Calculated properties

Compound & Symmetry & Case & Method & Result & experiment \\
\hline
orthorhombic BaNd$_2$CoO$_5$ & Immm & - & r2SCAN+U & mean atomic volume 15.1 Å³/atom & volume 14.87 Å³/atom (diffraction) \\
monoclinic KCdI$_3$ & C2/c & - & hybrid DFT (HSE06) & calculated band gap 3.55 eV & - \\
cubic ScHfOs$_2$ & Fm$\bar{3}$m & - & r2SCAN, with faces that a learned potential relaxed and DFT didn't & formation energy of a 5 nm nanoparticle from MLIP-relaxed slabs (no DFT relaxation) -0.228 eV/atom & - \\
Zr2NiGe2 & C2/m & - & DFT (r2SCAN) & mass density 7.62 g/cc; energy above the lowest-energy combination of other phases 18 meV atom⁻¹; atomization energy per atom 5.60 eV/atom; DOS at the Fermi level 0.58 per eV per atom & - \\
NaGeSbO5 & C2/c & - & r2SCAN+rVV10 & E$_{form}$ -1.86 eV/atom & - \\
orthorhombic Th$_5$AsS$_4$ & Immm & (103) surface & DFT-PBEsol & work function Φ 2.76 eV & - \\
Hf4CuSi4 & C2/m & - & DFT (r2SCAN) & net spin moment 0.00 μ_B/atom & - \\
triclinic Sc$_{23}$MoSe$_{24}$S$_{24}$ & P1 & - & DFT (r2SCAN) & shear modulus G 31 GPa; Young's modulus 79 GPa & - \\
Cu2BeSnS4 & I-4 & - & DFT (r2SCAN) & E$_{form}$ -0.63 eV/atom & - \\
monoclinic GeVTe$_6$ & C2/m & (20$\bar{1}$) surface & r2SCAN+rVV10 & specific surface energy 0.19 J/m² & - \\
tetragonal Fe$_5$Si$_2$B & I4/mcm & - & DFT (r2SCAN) & elongation ratio of the Wulff shape 1; flatness of the minimum-surface-energy crystal shape 1.2; mean specific surface energy of the Wulff polyhedron 2.03 J/m²; 5 nm particle formation energy -0.056 eV/atom; sphericity of the equilibrium crystal shape 0.96 & - \\
keithconnite (Pd$_{20}$Te$_7$) & - & (3$\bar{2}$$\bar{1}$2) surface & DFT (r2SCAN) & specific surface energy 0.88 J/m² & - \\
Hg4SeS3 & Pmn21 & neutral Hg vacancy & DFT (r2SCAN) & change in total supercell magnetisation on introducing a vacancy 0.00 μ_B & - \\
orthorhombic Ti$_4$GaN$_2$ & Cmcm & - & DFT (r2SCAN) & E$_{form}$ -1.38 eV/atom & - \\
tetragonal CsAuI3 perovskite & I4/mmm & - & r2SCAN+rVV10 & mass density 5.83 g/cc; energy above the lowest-energy combination of other phases -48 meV atom⁻¹; atomization energy per atom 2.61 eV/atom & - \\
hexagonal AcPt$_3$ & P6$_3$/mmc & (0001) surface & DFT (r2SCAN) & E$_{ads}$(H) from r2SCAN -1.17 eV; E$_{ads}$(S) from r2SCAN -2.209 eV; r²SCAN adsorption energy difference ΔE_H* − ΔE_S* 1.04 eV & - \\
cubic V$_6$GaBi & Pm$\bar{3}$ & - & DFT (r2SCAN) & E$_{form}$ -0.06 eV/atom & - \\
hexagonal Sm$_2$Mn$_{12}$P$_7$ & P$\bar{6}$ & - & DFT (r2SCAN) & mean atomic volume 14.5 Å³/atom & - \\
orthorhombic SmThPo$_6$ & Amm2 & - & r2SCAN+D4 & mass density 9.78 g/cc; energy above the lowest-energy combination of other phases -15 meV atom⁻¹; DOS at the Fermi level 0.21 per eV per atom & - \\
monoclinic NaRuOBr$_4$ & C2/m & - & r2SCAN+rVV10 & mass density 4.63 g/cc; energy above the lowest-energy combination of other phases 66 meV atom⁻¹; atomization energy per atom 3.22 eV/atom; DOS at the Fermi level 0.54 per eV per atom & - \\
tetragonal Ni$_5$GeSi & P4/mmm & - & DFT (r2SCAN) & B$_0$ 203 GPa & - \\
orthorhombic Sc$_3$NiGe$_2$ & Pnma & - & DFT (r2SCAN) & mean atomic volume 18.6 Å³/atom & - \\
trigonal Hf$_3$Mn$_8$Al & P3m1 & - & DFT (r2SCAN) & mass density 9.10 g/cc; energy above the lowest-energy combination of other phases 35 meV atom⁻¹; atomization energy per atom 4.21 eV/atom; DOS at the Fermi level 0.62 per eV per atom & - \\
tetragonal NaAlTe$_2$ & I4/mcm & (110) surface & DFT (r2SCAN) & ionization energy 4.15 eV & - \\
orthorhombic Pt$_3$Si & Pnma & (011) surface & DFT-PBEsol & specific surface energy 1.66 J/m² & - \\
orthorhombic Li$_3$Rh$_2$Ga & Fddd & - & DFT (r2SCAN) & shear modulus G 24 GPa; Young's modulus 66 GPa & - \\
FePt2Cu & P4/mmm & (111) surface & DFT (r2SCAN) & work function Φ 5.14 eV & - \\
BaAg5 & P6/mmm & - & r2SCAN+rVV10 & E$_{form}$ -0.15 eV/atom & - \\
triclinic CuV$_2$O$_6$ & - & (011) surface & r2SCAN+U+rVV10 & specific surface energy 1.14 J/m² & - \\
monoclinic ZrO$_2$ & - & - & r2SCAN+U & mass density 5.78 g/cc; energy above the lowest-energy combination of other phases -373 meV atom⁻¹ & density 5.73 g/cm³ (monoclinic) \\
orthorhombic HfZr$_3$N$_2$ & Amm2 & slab: large & RPBE & RPBE adsorption energy of H -1.17 eV & - \\
tetragonal Hf$_5$Se$_4$ & I4/m & (120) surface & DFT (r2SCAN) & work function Φ 3.38 eV & - \\